cubic In (Pm-3n); rMS-RPBEl; volume: 27.1 Å³ per atom [observed: In (I4/mmm): volume = 25.49 Å³/atom (diffraction)]
rhombohedral In2Ga5PSb6 (R3m), uniaxial strain ∥ [0001]: +2.4%; N12; volume: 29.4 Å³ per atom
CdSnSTe (P2/m); r2SCAN; volume: 26.0 Å³ per atom
bixbyite In2O3, ε_biax = +0.75% in the (111) plane; r2SCAN; volume: 13.3 Å³ per atom [observed: unstrained In2O3 (Ia-3): volume = 12.94 Å³/atom (diffraction)]
rhombohedral CsPtF6 (R-3m), uniaxial strain ∥ [1-100]: -2%; r2SCAN; volume: 17.9 Å³ per atom
monoclinic CeY3Rh4P4 (C2), ε_biax = -1% in the (001) plane; PET-OMat-S (machine-learned potential); volume: 18.7 Å³ per atom
MgCd (R-3m); PBEsol; volume: 21.3 Å³ per atom [observed: MgCd (Pmma): volume = 21.31 Å³/atom (diffraction)]
cubic K2AgRhCl6 (Fm-3m); OFR2; volume: 23.9 Å³ per atom
monoclinic Pb2BiTaO6 (C2/m), ε_biax = -3% in the (100) plane; rev-vdW-DF2; volume: 14.9 Å³ per atom
trigonal Hf4NbSe5Te5 (P3m1); r²SCAN+rVV10; volume: 27.3 Å³ per atom
tetragonal ZrTaRu2 (P4/mmm), uniaxial strain ∥ [100]: -1.2%; HSE06; volume: 16.3 Å³ per atom
Al3LuSc2O9 (P3m1); PBEsol; volume: 11.5 Å³ per atom
rhombohedral KNbO3 (R3m); LDA; volume: 12.4 Å³ per atom [observed: KNbO3 (P4mm): volume = 12.98 Å³/atom (diffraction)]
monoclinic MgZnO2 (Cm), ε_biax = +0.8% in the (001) plane; PET-OMat-S (machine-learned potential); volume: 12.4 Å³ per atom
cubic Laves phase NbCo2, uniaxial strain ∥ [111]: -2.4%; r2SCAN; volume: 12.2 Å³ per atom [observed: unstrained NbCo2 (Fd-3m): volume = 12.95 Å³/atom (diffraction)]
Cu4Ag2PdIn3Sn2 (Pm); r2SCAN; volume: 19.4 Å³ per atom
Fe2AgGa3 (P4/mmm); optPBE-vdW; volume: 14.0 Å³ per atom
trigonal Ga2AlN2P (P3m1); TM (remark: doubtful: the cell isn't fully relaxed); volume: 13.7 Å³ per atom
trigonal Pt2Cu7 (P-31m); EAM (force field); volume: 11.9 Å³ per atom
tetragonal Ta2VO6 (P42/mnm), ε_biax = +3% in the (001) plane; MACE-MPA-0 (machine-learned potential) (remark: not the ground state); volume: 12.5 Å³ per atom [observed: unstrained Ta2VO6 (P42/mnm): volume = 11.05 Å³/atom (diffraction)]
CsLiZrF6 (P312), +3% biaxial strain in the (0001) plane; PET-MAD-S 1.6 (machine-learned potential); volume: 19.1 Å³ per atom
Na2Li2MgZnTe4 (Cm), +3.6% uniaxial strain along [010]; PBEsol; volume: 26.9 Å³ per atom
tetragonal AgPtCuAl5 (P4mm); r2SCAN; volume: 15.0 Å³ per atom
tetragonal CoIn3 (P42/mnm), ε_biax = -1.6% in the (100) plane; PBEsol; volume: 19.6 Å³ per atom [observed: unstrained CoIn3 (P42/mnm): volume = 20.68 Å³/atom (diffraction)]
tetragonal Ba2LaSbO6 (P4/mmm); PBEsol; volume: 16.6 Å³ per atom
RaIrPtO6 (P-31m); GAM; volume: 16.2 Å³ per atom
hexagonal WMoS4 (P-6m2), P-6m2 atomic arrangement with 50% mixed pairs; r²SCAN+D3(BJ); volume: 17.9 Å³ per atom
Ga4NP2As (Pm); r2SCAN; volume: 18.3 Å³ per atom
monoclinic W2MoCo2Ni7 (C2/m); CHGNet 0.3.0 (machine-learned potential); volume: 11.8 Å³ per atom
RhPt7 (Fm-3m); PBEsol; volume: 14.8 Å³ per atom
HfVSn2S8 (P3m1), +1% biaxial strain in the (0001) plane; rev-vdW-DF2; volume: 21.6 Å³ per atom
Co8Sn (I4/mmm), no spin; r2SCAN; volume: 11.0 Å³ per atom